ScHfCoNi (F-43m, #216) | DFT-r2SCAN | minimum Hf–Co interatomic distance 2.74 Å | minimum Sc–Co interatomic distance 2.74 Å | minimum Sc–Ni interatomic distance 2.74 Å
CsMn2PuCl8 (R-3, #148) | r2SCAN+U+rVV10 | mean atomic volume 28.7 Å3/atom
C14H16MnN2O6 (P21/c) | r2SCAN+rVV10 | occupation n_2p per C atom 2.4 | occupied C 2p band centre relative to the VBM -6.28 eV | occupation n_2p per O atom 4.8 | occupied O 2p band centre relative to the VBM -5.31 eV
Sm3FeAlS7 (P6_3, #173) | DFT-r2SCAN (remark: 4f levels left out) | distance to the convex hull 3 meV per atom | D_calc 4.92 g/cm^3 | total magnetic moment μ_tot excluding 4f electrons 0.00 μB per formula unit
RhCu (R-3m) | DFT-r2SCAN | Rh local moment 0.33 Bohr magnetons | Cu local moment 0.06 Bohr magnetons
Rb2Sc2NpS6 (C2/m, #12) | r2SCAN+rVV10 shifted to the HSE06 gap | E_onset (direct absorption, α = 1/μm) 3.18 eV | computed absorption onset relative to the band gap 0.26 eV | E_onset (direct absorption, α = 10/μm) 3.78 eV | α at 589 nm (direct transitions only) 0.00 per μm | maximum theoretical PV efficiency for a 0.5-micrometer-thick absorber (direct absorption only) 2.5 %
Ti2AgC (P6_3/mmc, #194) | DFT-r2SCAN | intensity reflection coefficient at 450 nm 41 % | intensity reflection coefficient at 550 nm 41 % | intensity reflection coefficient at 633 nm 49 % | intensity reflection coefficient at 650 nm 51 %
Y3VO7 (C222_1, #20) | DFT-r2SCAN | valence-band separation Ev1 − Ev2 0.13 eV
La2Fe2C2N (C2/m, #12) | DFT-r2SCAN | formation enthalpy -0.38 eV atom⁻¹
Sr2PdBi2 (C2/m, #12) | r2SCAN+rVV10 | Bader volume averaged over Sr sites 21.2 Å^3 | Bader volume averaged over Pd sites 27.2 Å^3 | Bader volume averaged over Bi sites 40.9 Å^3
Ag3CuS2 (P1) | DFT-HSE06 | computed Eg 1.47 eV; vs experimental value: Ag3CuS2 (I41/amd): optical gap 1.05 eV (at room temperature, by diffuse reflectance, on a powder)
Bi5O7F (C2/m, #12) | DFT-HSE06 | computed Eg 3.24 eV